{"compound": "LaAcAl4", "space_group": "P6/mmm", "system": "interstitial H", "method": "r2SCAN", "single-atom hydrogen binding energy in the host [eV]": 0.59, "volume change on inserting one H atom [Å3]": -2.7, "change in total cell magnetisation on addition of one hydrogen atom [μB]": 0.00}
{"compound": "ReFe₄Ir", "space_group": "Cmmm", "method": "r2SCAN", "largest atomic magnetic moment [μB]": 2.82, "saturation magnetization [T]": 0.00, "magnitude of the spin polarisation P at the Fermi energy [%]": 0.0, "energy of the lowest non-ferromagnetic order relative to the ferromagnetic state [meV per magnetic atom]": -7}
{"compound": "rhombohedral aluminum trifluoride (011̄2) surface", "method": "r²SCAN+rVV10", "E_vac − E_VBM [eV]": 10.05}
{"compound": "simple cubic arsenic (1 0 0) surface", "method": "r2SCAN", "vacuum work function [eV]": 4.33, "measured": "As (R-3m): work function = 4.72 eV (photoelectric)"}
{"compound": "La2In", "space_group": "P63/mmc", "method": "r2SCAN", "volume per atom [A^3/atom]": 33.1}
{"compound": "TaSBr", "space_group": "P3̄m1", "method": "HSE06+D3", "formation energy from the elements [eV/atom]": -1.05}
{"compound": "Ba₄La₂NiO₈", "space_group": "I4/mmm", "method": "r2SCAN", "largest atomic magnetic moment [μB]": 1.50, "saturation magnetization [T]": 0.00, "energy of the lowest non-ferromagnetic order relative to the ferromagnetic state [meV per magnetic atom]": -159}
{"compound": "BaZnF4", "space_group": "Cmc21", "method": "r2SCAN", "volume per atom [A^3/atom]": 14.8, "measured": "volume = 14.79 Å³/atom (50 K, diffraction)"}
{"compound": "tungsten dibromide dioxide (WO₂Br₂)", "space_group": "Pmc2₁", "method": "HSE06", "computed E_g^dir [eV]": 2.13}
{"compound": "KAgCa₂Br₆", "space_group": "Cmc2₁", "system": "element: Ag, temperature: 600, vacancies: 0", "method": "PET-MAD corrected by r²SCAN+rVV10, by classical dynamics", "log₁₀ D*_Ag (600 K, perfect crystal, value or upper limit) [log₁₀ of cm²/s]": -5.88, "base-10 logarithm of the silver ion conductivity (or its upper limit) in the pristine crystal at 600 K from molecular dynamics using a DFT-corrected interatomic potential [S/cm]": -1.65, "Ag diffusion activation energy E_a (pristine crystal, MD with a DFT-corrected MLIP) [eV]": 0.39}
{"compound": "Zn₂In₂S₅", "space_group": "R3m", "method": "r²SCAN+rVV10", "volumetric mass density [g/cm^3]": 4.45, "ΔE vs. competing phases [meV atom⁻¹]": 78, "E_coh [eV/atom]": 3.46}
{"compound": "SiO₂(1 nm)/HfO₂(2.2 nm)/MoC structure whose capping and contact planes respectively contain 2 Y and 4 Hf", "method": "VASP (PBE)", "threshold voltage V_th [V]": -0.592, "decimal logarithm of the gate-oxide leakage current density [A/cm²]": -2.93, "effective work function φ_eff [eV]": 3.64}
{"compound": "V₃Zn₂Ga₂Al₅", "space_group": "P4/mmm", "method": "r2SCAN", "magnetic moment per atom [μB per atom]": 0.00}
{"compound": "CuAlS2, doped with 10^18.8 cm⁻³ K, grown at 650 °C with anion share 1 and copper share 0.5", "method": "VASP (PBEsol)", "acceptor level E_A [eV]": 0.215, "common logarithm of the compensating charge per cubic centimetre": 14.94, "chemical-potential supersaturation [eV]": 1.14}
{"compound": "LiPaN₂ (3 1 1) surface", "space_group": "Fm3̄m", "method": "r²SCAN+rVV10", "surface energy γ [J/m2]": 0.92}
{"compound": "BaCuC (1 1 1̄) surface", "space_group": "C2/m", "method": "r2SCAN", "remark": "perhaps lowered by a distortion", "surface energy γ [J/m2]": 0.53}